Computed values

Compound & Symmetry & Case & Theory & Remark & Result & measured \\
\hline
La2Sn2O7 & Fd-3m & - & r²SCAN & - & energy above the convex hull 0.0 meV per atom; atomisation energy per atom 5.93 eV atom⁻¹; ρ 6.75 g/cm^3; formation energy E$_{f}$ calculated with spin–orbit coupling (SOC) -2.809 eV atom⁻¹ & formation enthalpy -3091 kJ/mol (drop solution calorimetry with the oxides' enthalpies) \\
Cu6TaNbSe8 & F-43m & Mg on Cu's site & r²SCAN with HSE06 band edges & further charges may be stable & PL band width W(300 K) for hole capture by the 0 state 0.19 eV & - \\
ordered Mg$_{0.125}$Zn$_{0.875}$O & P3m1 & $\mathrm{O_{i}}$ & r²SCAN with HSE06 band edges & further charges may be stable & unpaired electron count at charge +1 1; unpaired electron count at charge 0 0.00; unpaired electron count at charge -2 0.00 & - \\
α-ThSi2-type LaGe$_{2}$ & I4$_{1}$/amd & $\mathrm{V_{Ge}}^{×}$, Ge-rich & r²SCAN & - & defect formation enthalpy ΔH$_{f}$ 0.16 eV & - \\
La$_{2}$MoO$_{6}$ & I4$_{1}$/acd & $\mathrm{V_{O}}$, site 16e at 0.24 0 0.25 & DD-RSH-CAM & further charges may be stable & double donor level (2+/+) above E$_{v}$ 3.90 eV; double donor level (2+/+) below E$_{c}$ 1.24 eV & - \\
Hf$_{2}$ON$_{2}$ & P1 & $\mathrm{Tb_{Hf}}$, site 1a at 0.3 0.04 0.75, in the growth that favours it most & r²SCAN with HSE06 band edges & further charges may be stable & formation energy with the Fermi level at midgap 1.36 eV & - \\
MgGaF$_{5}$ & C222$_{1}$ & (001) slab, half a layer of F termination above F & r²SCAN & - & specific surface energy 0.81 J m⁻² & - \\
Sm(SeO$_{3}$)Cl & Pnma & $\mathrm{C_{O}}$, site 4c at 0.25 0.25 0.81 & HSE06 & 4f levels left out & triple donor level (3+/2+) above E$_{v}$ 0.82 eV; triple donor level (3+/2+) below E$_{c}$ 5.22 eV; double donor level (2+/+) above E$_{v}$ 1.96 eV; double donor level (2+/+) below E$_{c}$ 4.09 eV; donor level (+/0) above E$_{v}$ 3.10 eV; donor ionization energy (+/0) 2.94 eV & - \\
Na$_{3}$BP$_{2}$ & P2$_{1}$/c & $\mathrm{V_{P}}$, site 4e at 0.45 0.06 0.73 & r²SCAN with HSE06 band edges & further charges may be stable & PL band width W(300 K) for hole capture by the 0 state 0.42 eV & - \\
KMgP$_{3}$O$_{9}$ & P$\bar{6}$c2 & $\mathrm{V_{K}}$ & r²SCAN with HSE06 band edges & further charges may be stable & ZPL energy for electron capture by the 0 charge state 5.38 eV; d$_{FC}$ (electron capture, initial charge state 0) 1.45 eV; average phonon energy ⟨ħω⟩ for electron trapping at a defect of charge 0 91 meV; lower-bound estimate of the Huang–Rhys parameter S for electron trapping in charge state 0 15.9; classical nonradiative multiphonon (NMP) barrier for electron capture in charge state 0 2.66 eV; peak emission energy E$_{em}$ for electron capture at charge 0 (if radiative) 3.93 eV & - \\
garnet Y$_{3}$Al$_{5}$O$_{12}$ & Ia$\bar{3}$d & Ga diffusing interstitially, 3+ charge state & HSE06 & - & 3D migration barrier 0.92 eV & - \\
Bi2TeO6 & P21/c & F on O's site, site 4e at 0.26 0.78 0.1 & r²SCAN with HSE06 band edges & - & transition level (+/-) above E$_{v}$ 3.17 eV; transition level (+/-) below E$_{c}$ 1.75 eV & - \\
rutile CoF$_{2}$ & - & (110) slab, F termination above Co$_{2}$F$_{2}$, from the bulk band edges & r²SCAN+U & - & CBM depth below vacuum 3.73 eV & - \\
SiO$_{2}$ & Fd$\bar{3}$m & - & r²SCAN & - & first-neighbor distance r(Si–O) 1.60 Å & - \\
chalcopyrite CdSiAs2 & I-42d & P on Si's site, in the growth that favours it most & r²SCAN with HSE06 band edges & further charges may be stable & defect formation energy of the +1 charge state for E$_{F}$ at the valence band edge 0.28 eV; defect formation energy of the 0 charge state for E$_{F}$ at the valence band edge 1.52 eV; defect formation energy of the -1 charge state for E$_{F}$ at the valence band edge 2.64 eV; defect formation energy of the -2 charge state for E$_{F}$ at the valence band edge 4.56 eV; defect formation energy of the -3 charge state for E$_{F}$ at the valence band edge 6.48 eV & - \\
antifluorite Rb$_{2}$S & - & (110) slab, half a layer of Rb$_{2}$S termination above Rb$_{2}$S & r²SCAN+rVV10 & - & surface relaxation Δz of the outer S atoms (relative to the slab center, outward positive) -0.22 Å; surface relaxation Δz of the outer Rb atoms (relative to the slab center, outward positive) -0.02 Å & - \\